MS2 predicts that chalcopyrite CuGaSe2 (I-42d) has a longitudinal sound velocity of 4.44 km/s, a transverse elastic wave velocity of 2.35 km/s and a Debye temperature of 278 K. Experiment gives it a Debye temperature of 262 K (chalcopyrite, low-temperature limit, T to 0 K). PBE+U gives trirutile NiO6Ta2 a longitudinal sound velocity of 6.06 km/s, a transverse elastic wave velocity of 3.25 km/s and a Debye temperature of 465 K. r2SCAN+D3 predicts that La2S3 (Pnma) has a longitudinal sound velocity of 5.02 km/s, a transverse elastic wave velocity of 2.72 km/s and a Debye temperature of 308 K. As measured, La2S3 (Pnma) has a Debye temperature of 317 K (α). r2SCAN+rVV10 predicts that LiO4Ti2 spinel has a longitudinal sound velocity of 7.98 km/s, a transverse elastic wave velocity of 4.42 km/s and a Debye temperature of 668 K. As measured, it has a Debye temperature of 700 K (normal spinel, ceramic, 0 K, calorimetric, heat-pulse calorimetry). revPBE predicts that Si-I has a longitudinal sound velocity of 8.66 km/s, a transverse elastic wave velocity of 5.25 km/s and a Debye temperature of 627 K. Experiment gives it a longitudinal speed of sound of 8490 m/s (typical value), a transverse speed of sound of 5.3 km/s (cubic) and a Debye temperature of 625 K (approximate value). AM05 predicts that B1 ClNa has a longitudinal sound velocity of 4.40 km/s, a transverse elastic wave velocity of 2.57 km/s and a Debye temperature of 297 K. In the lab, it shows a longitudinal speed of sound of 4.556 km/s (B1 rock salt, 300 K, ultrasonic measurement on single crystals), a transverse speed of sound of 2.59 km/s (halite, isotropic polycrystal average) and a Debye temperature of 320 K (calorimetric, limit T to 0 K). PBE gives BLi2Pd3 (P4_332) a longitudinal sound velocity of 4.70 km/s, a transverse elastic wave velocity of 2.07 km/s and a Debye temperature of 290 K. Experiment gives it a Debye temperature of 228 K (from the heat capacity). SCAN gives A15 IrV3 a longitudinal sound velocity of 6.50 km/s, a transverse elastic wave velocity of 3.61 km/s and a Debye temperature of 504 K. Measurements on it find a Debye temperature of 460 K (A15). revPBE predicts that Ni3TeO6 (R3) has a longitudinal sound velocity of 6.25 km/s, a transverse elastic wave velocity of 3.31 km/s and a Debye temperature of 496 K. LDA predicts that Ca2CuO3 (Immm) has a longitudinal sound velocity of 7.26 km/s, a transverse elastic wave velocity of 4.09 km/s and a Debye temperature of 586 K. As measured, Ca2CuO3 (Immm) has a Debye temperature of 513 K (polycrystal, calorimetric, heat capacity fit). BLYP predicts that PbF2 (Fm-3m) has a longitudinal sound velocity of 3.55 km/s, a transverse elastic wave velocity of 1.74 km/s and a Debye temperature of 219 K. In the lab, it shows a longitudinal speed of sound of 3.407 km/s (fluorite, 298 K, Hill average of single-crystal elastic constants, resonance), a transverse speed of sound of 1.717 km/s (fluorite, 300 K, Hill average of single-crystal elastic constants, ultrasonic pulse) and a Debye temperature of 225 K (cubic, single crystal). vdW-DF3-opt2 gives rhombohedral Sb (R-3m) a longitudinal sound velocity of 3.41 km/s, a transverse elastic wave velocity of 2.05 km/s and a Debye temperature of 204 K. In experiments on it, the longitudinal speed of sound is 3140 m/s (α-As type), the transverse speed of sound is 1800 m/s (295 K) and the Debye temperature is 211 K (rhombohedral).